Computed values

Task: estimate the N12-SX result for the point defect V(La)[0] (site 2 of 3) in La6OsI10 (P-1, No. 2) (34-atom supercell).
Answer: calculated widest gap near the Fermi level 1.018 eV, calculated gap between filled and empty levels 0.798 eV, net spin moment of the cell 1 μB and largest spin moment on one atom 0.082 μB

Task: estimate the HSE result for the point defect Na(Ba) (site 2 of 4) in Ba5CrN5 (C2/m, No. 12) (on 1 of 20 sublattice sites).
Answer: calculated widest gap near the Fermi level 0.207 eV, calculated gap between filled and empty levels 0.058 eV, net spin moment of the cell 1 μB and largest spin moment on one atom 0.012 μB

Q: What does HSE give for a neutral Ba vacancy (12-fold site) in Ba3Er2O5Cl2 (I4/mmm) (24-atom cell)?
A: The calculated widest gap near the Fermi level is 4.005 eV, the calculated gap between filled and empty levels is 0.334 eV, the net spin moment of the cell is 14 μB and the largest spin moment on one atom is 3.114 μB.

Task: estimate the GGA-PBEsol result for a neutral Cd vacancy in Ba2CdSb2 (Ibam) (30-atom cell).
Answer: calculated widest gap near the Fermi level 0.299 eV and calculated gap between filled and empty levels 0.000 eV

Q: What does MS1 give for In2Ga3Al3P8 (Pm, No. 6)?
A: The calculated widest gap near the Fermi level is 1.823 eV and the calculated gap between filled and empty levels is 1.823 eV.

Q: What does GGA-PBEsol give for the point defect Nb(Zr) (site 1 of 2) in HfZr3O8 (C222, No. 21) (on 1 of 12 sublattice sites) (remark: doubtful: the moment doesn't fit the electron count, so bands are partly filled on this k-mesh)?
A: The calculated widest gap near the Fermi level is 3.526 eV and the calculated gap between filled and empty levels is 0.000 eV.

Q: What does r²SCAN give for the point defect V(Bi)[0] in Ga2PBi (I-42d, No. 122) (32-atom supercell)?
A: The calculated widest gap near the Fermi level is 0.253 eV and the calculated gap between filled and empty levels is 0.000 eV.

Task: estimate the LDA result for Cs2CuBrCl6 (I4/mmm, No. 139).
Answer: calculated widest gap near the Fermi level 1.147 eV and calculated gap between filled and empty levels 0.461 eV

Task: estimate the r²SCAN result for a neutral Se vacancy (site 8 of 8) in Cd5Zn3Se8 (Cm) (32-atom cell).
Answer: calculated widest gap near the Fermi level 1.462 eV and calculated gap between filled and empty levels 1.462 eV

Task: estimate the LDA+U result for FeGe11N12O6 (P1, No. 1).
Answer: calculated widest gap near the Fermi level 1.505 eV and calculated gap between filled and empty levels 0.060 eV

Q: What does GGA-PBEsol give for Cs2LiCrI6 (P-3m1)?
A: The calculated widest gap near the Fermi level is 1.100 eV and the calculated gap between filled and empty levels is 1.100 eV.

Task: estimate the GGA-PBEsol result for wolframite-type magnesium molybdate (P2/c, No. 13).
Answer: calculated widest gap near the Fermi level 2.534 eV and calculated gap between filled and empty levels 2.534 eV
Experimentally, MgMoO4 (C2/m) has an optical gap of 4.97 eV (the energy at which the edge's Urbach tails converge, from 100 to 500 K, by optical absorption, on a single crystal).

Q: What does HSE give for the point defect Cu(Hf) in scheelite hafnium germanate (on 1 of 8 sublattice sites)?
A: The calculated widest gap near the Fermi level is 3.755 eV, the calculated gap between filled and empty levels is 0.123 eV, the net spin moment of the cell is 3 μB and the largest spin moment on one atom is 1.010 μB.

Q: What does DD-RSH-CAM give for the point defect Ti(Ta) (site 1 of 2) in Ta2NbVO10 (Amm2, No. 38) (on 1 of 4 sublattice sites)?
A: The calculated widest gap near the Fermi level is 2.450 eV, the calculated gap between filled and empty levels is 0.000 eV, the net spin moment of the cell is 1 μB and the largest spin moment on one atom is 0.401 μB.

Task: estimate the B3LYP result for Rb substituting for Cs (site 2 of 2) in Cs2GeSe4 (C2/m) (1 in 12).
Answer: calculated widest gap near the Fermi level 2.979 eV and calculated gap between filled and empty levels 2.979 eV

Q: What does HSE give for Ge substituting for S (site 1 of 2) in 4H-ZnS (P63mc) (1 in 16) (remark: doubtful)?
A: The calculated widest gap near the Fermi level is 1.118 eV, the net spin moment of the cell is 0.500 μB and the largest spin moment on one atom is 0.153 μB.
Experimentally, undoped ZnS (4H, P63mc) has a band gap of 3.85 eV.